Computed values

We ran PBE on a neutral vacancy on the carbon sublattice (next to 2 Hf and 4 Zr) in hafnium zirconium carbide HfZrC2 (#59) (supercell size: 32 atoms, reference: pure elements) (remark: doubtful: it includes the strain energy of another functional's geometry) and found that its formation energy E_f is 1.28 eV.
We ran r2SCAN on a neutral O interstitial in SrWO4 (C2/c) (24-atom cell, from the pure elements) and found that its formation energy E_f is 1.37 eV.
When Li4Ag2PbBi (R3m) is calculated with PET-OMAD-S (machine-learned potential), the volume per atom is 18.6 Å^3/atom.
When boron substituting for nitrogen (next to 3 Ti and 3 Zr) in zirconium titanium nitride ZrTiN2 (#166) (1 of 16 replaced) is calculated with MACE-MPA-0 (machine-learned potential), the substitution energy is 1.87 eV.
We ran r2SCAN on a neutral vacancy on the phosphorus sublattice in a sheet of Cu2WP2Cl2 (28-site supercell) (remark: doubtful) and found that its electron affinity is 4.01 eV.
When GaSb3SeTe5 (#6) is calculated with PBE, the a is 7.396 Å, the lattice parameter b is 4.197 Å, the cell length c is 10.54 Å, the mass per unit volume is 5.948 g cm⁻³, the mean nearest-neighbour distance is 2.883 Å and the β (conventional cell) is 100.7 °.
We ran PBE0 on Fe substituting for Zn (next to 3 S and 1 Se) in Zn2SeS (P3m1) (1 in 16) and found that its theoretical width of the largest electronic gap close to E_F is 1.447 eV, its theoretical HOMO-LUMO energy gap ΔE_HL is 0.000 eV, its M_tot per cell is 4 μ_B and its largest local magnetic moment (spin contribution) is 3.478 μ_B.
When Bi substituting for Te in a sheet of Hf3S5Te (1 in 4) is calculated with HSE06, the electron affinity is 5.01 eV.
When a neutral vacancy on the gallium sublattice (site 5 of 5) in indium gallium nitride InGa5N6 (#156) (36-site supercell) is calculated with r2SCAN, the M_tot per cell is 3 μ_B and the largest local magnetic moment (spin contribution) is 0.281 μ_B.
When a sheet of MnC2O6 (P21/c) (2 layers) is calculated with r²SCAN+rVV10, the ionisation energy is 8.86 eV.
When Sb4Se3Te3 (#12) is calculated with PET-OMAD-S (machine-learned potential), the shear modulus (VRH average) is 16.51 GPa, the Young's modulus (Voigt–Reuss–Hill average) is 42.25 GPa, the Poisson's ratio from the Hill-averaged bulk and shear moduli is 0.280, the isotropic aggregate V_P is 2.931 km s⁻¹, the v_t (polycrystal) is 1.621 km s⁻¹ and the θ_D from the mean sound velocity is 174.5 K.
We ran r2SCAN on calcite-type AlBO3 and found that its a is 4.465 Å and its cell length c is 13.73 Å. Experiment gives it a = 4.464, c = 13.745 Å (diffraction).
When Na substituting for Hf (site 3 of 4) in Hf4ZrTi2IrSi8 (Pm) (12.5% Na) is calculated with PBEsol, the D(E) averaged from about 0.4 eV below to about 0.4 eV above E_F is 0.409 states/eV per atom.
We ran PBE on a neutral H interstitial in CaF2 (Fm-3m) (24-atom cell) and found that its M_tot per cell is 1 μ_B and its largest local magnetic moment (spin contribution) is 0.721 μ_B.
We ran PBE on Li3AgC2O6 (P1) (remark: doubtful: it includes the strain energy of another functional's geometry) and found that its ΔE_mix vs. P21/m Ag2CO3 and P21/m Li2CO3 is 15.45 meV/atom.
When O substituting for N in MoN (P63/mmc) (25% O) is calculated with PBEsol, the D(E) averaged from about 0.4 eV below to about 0.4 eV above E_F is 0.593 states/eV per atom.
When Cd2HgS2Se (Cm) is calculated with PBE, the m_e* is 0.06 m0.
When a neutral vacancy on the palladium sublattice (next to 6 Pd and 2 Zn) in La-Y-Pd-Zn compound LaYPd5Zn5 (#156) (supercell size: 36 atoms, reference: pure elements) is calculated with PET-OMAD-S (machine-learned potential), the formation energy E_f is 1.59 eV.
When a neutral vacancy on the carbon sublattice (4-fold site) in ZrSiC2 (#26) (supercell size: 32 atoms, reference: pure elements) is calculated with PBE, the formation energy E_f is 0.98 eV.
We ran optB88-vdW on an isolated sheet of W2Mo2STe7 (#6) (1 monolayer) (remark: doubtful) and found that its workfunction is 4.48 eV.
We ran PBE on Mg2SnSiN4 (#7) (remark: doubtful) and found that its hole effective mass (harmonic mean over directions) is 1.297 m0.
When the (0 1 0) surface plane of zirconium platinum germanide ZrPtGe2 (#31) (12.4 Å thick film) is calculated with r²SCAN+SOC, the D(E) averaged from about 0.2 eV below to about 0.2 eV above E_F is 0.381 states/eV per atom.
We ran PBEsol+D3 on AlB3Sb3As (#160) (remark: doubtful: it includes the strain energy of another functional's geometry) and found that its E_f is 0.36 eV per atom.
We ran LDA on an isolated sheet of ZnSiS3 and found that its theoretical energy band gap is 0.00 eV.
When the (11-20) surface plane of gallium aluminum antimonide GaAl2Sb3 (#156) (6.5 Å thick film) is calculated with r2SCAN, the ionisation energy is 5.04 eV.
We ran PBEsol on Sr substituting for K in KCrS2 (R-3m) (25% Sr) (remark: doubtful: the moment doesn't fit the electron count, so bands are partly filled on this k-mesh) and found that its M_tot per cell is 11.98 μ_B and its largest local magnetic moment (spin contribution) is 2.913 μ_B.
When Mg4ZnS3Se2 (#8) is calculated with TASK (remark: doubtful: the result may have an error that comes from the set-up or the analysis), the m_e* is 0.34 m0.
When an isolated sheet of Ge2BiSb3Te8 (#6) (layer count 2) is calculated with rev-vdW-DF2, the mean nearest-neighbour distance is 2.981 Å, the thickness between the outermost atoms is 25.10 Å and the mean interlayer distance is 13.93 Å.
When an A-type Y2O3(0001) slab (17.3 Å thick film) is calculated with PBEsol, the ionisation energy is 6.36 eV.
When an isolated sheet of BiSbSeS2 is calculated with LAK, the theoretical energy band gap is 1.11 eV.
When the (0 0 1) surface plane of magnesium copper oxide MgCuO2 (#141) (6.8 Å thick film) is calculated with LDA, the surface energy σ is 0.61 J/m².
When a neutral vacancy on the silicon sublattice (next to 3 Ge, 3 Mo, 2 Si and 2 W) in WMoGe2Si2 (#38) (36-site supercell) is calculated with PBE, the D(E) averaged from about 0.4 eV below to about 0.4 eV above E_F is 0.331 states/eV per atom.